First-principles data

r²SCAN gives CeCo2Ni2Si (space group Cmmm) a largest atomic moment of 1.32 μB, a magnetisation of 0.00 T, a size of the spin polarisation at Fermi level of 0.0 % and a lead of parallel spins over the best other order of -13 meV per magnetic atom.
r²SCAN+rVV10 gives Na4P2S6 (space group C2/m, monoclinic) a density of 2.17 g/cm³, an energy above competing phases of -46 meV/atom and a cohesive energy of 3.52 eV/atom.
GGA-PBE gives 12R-Cs2NaFeF6 a computed band gap of 1.60 eV.
r²SCAN+U gives Mg4Ni2PtO8 (space group I4/mmm) a density of 5.92 g/cm³.
diffusion Monte Carlo on cohesion (with LDA's fixed nodes, against r²SCAN) predicts that lanthanum aluminum bromide (La2Al3Br15) (space group R32, rhombohedral) has a correction by diffusion Monte Carlo to the cohesive energy of 0.07 eV per atom.
r²SCAN predicts that ScZnGa (space group P63mc) has a volume of 17.4 Å³ per atom.
r²SCAN gives NiAs-type MgS a volume of 17.7 Å³ per atom. Measurements on MgS (Fm-3m) find a volume of 17.61 Å³/atom (diffraction).
r²SCAN+U+rVV10 gives vanadium iodide (VI2) (space group Pnnm, orthorhombic) a magnetic moment of 1.00 μB per atom.
r²SCAN+U+rVV10 predicts that sodium manganese chloride (NaMnCl3) (space group R3c, rhombohedral) has a computed least direct gap of 4.84 eV.
HSE gives MgFeO2(OH) (space group P-3m1, trigonal) a band gap by HSE06 of 3.28 eV.
r²SCAN+U, quasi-harmonic to first order predicts that manganese aluminum oxide (Mn3Al8O18) (space group R-3, rhombohedral) has a mean linear thermal expansion at 300 K by r2SCAN+U of 5.6 10⁻⁶/K, a mean linear thermal expansion from 300 to 1000 K by r2SCAN+U of 7.6 10⁻⁶/K, a mean Grüneisen parameter at 300 K by r2SCAN+U of 1.30 and a thermal pressure coefficient at 300 K by r2SCAN+U of 4.04 MPa/K.
PBE0 gives rubidium thallium fluoride (Rb3TlF6) (space group I4/mmm, tetragonal) a formation energy of -2.44 eV per atom.